Simulation summary

* Lu2Sc2InN5 (R3m): r2SCAN (remark: doubtful) lattice thermal conductivity κL along c at 300 K 6.003 W m-1 K-1
* ordered In0.25Al0.75N (Amm2): PET-OMAD-S (machine-learned potential) orientation-averaged phonon thermal conductivity at 300 K 74.95 W m-1 K-1, average lattice thermal conductivity of the isotopically pure crystal at 300 K 75.38 W m-1 K-1
* WTiSi2 (Imm2): PBEsol Poisson's ratio (Voigt–Reuss–Hill average) 0.310, longitudinal sound velocity vl (polycrystalline) 5.959 km s⁻¹, isotropic aggregate VS 3.125 km s⁻¹, θD from elastic constants 427.5 K
* KTlHfF6 (P312): PBEsol E_form -3.1 eV/atom
* Li2MgZnAs2 (P-4m2): BEEF-vdW E_form -0.6 eV/atom
* beryllium peroxide (Pa-3): r2SCAN calculated band gap 4.9 eV
* NiAs-type scandium monotelluride, +1% biaxial strain parallel to (11-20): r2SCAN average DOS within approximately ±0.2 eV of the Fermi level 0.786 states/eV per atom, average Fermi velocity 2.993 10⁵ m/s, E_strain 1.873 meV per atom, average in-plane stress (tensile positive) 1.194 GPa
* LuAlO3 (Imma): HSE06 calculated band gap 6.3 eV
* orthorhombic MgGeN2 (Pna21): r2SCAN calculated band gap 3.3 eV; vs experiment: MgGeN2 (Pna21): band gap = 4.28 eV (film, optical transmittance)
* CsNaPdH2 (I4mm), -0.75% biaxial strain in the (001) plane: r2SCAN a-axis length 3.909 Å, lattice parameter c 14.54 Å, ρ_calc 3.951 g cm⁻³, nearest-neighbor distance averaged over all atoms 2.151 Å, smallest first-neighbour distance of hydrogen 1.664 Å, maximum first-shell bond length around hydrogen 1.681 Å
* LaCuPb (P6_3mc), at the lattice parameters of LaAgPb: PBEsol nearest-neighbor distance averaged over all atoms 2.975 Å, avg. NN distance at the Cu site (7 neighbors) 3.035 Å
* BaSnO2 (Pmmn): HSE06 (remark: doubtful: two programs disagree under PBEsol) ρ_calc 4.842 g cm⁻³
* Mg4Bi2O (I4/mmm): TPSS mean atomic volume 21 Å³/atom
* In2GaAlP4 (I-4): PBEsol (remark: without LO-TO splitting) highest optical phonon frequency at Γ 428 1/cm
* SnZn3Te4 (P-43m): r2SCAN lowest zone-centre optic mode frequency (negative when imaginary) 34.00 1/cm
* MgZn4SSe4 (I-4m2), +2% uniaxial strain parallel to [001]: optB88-vdW E_strain 1.317 meV per atom, uniaxial stress (tension positive) 0.895 GPa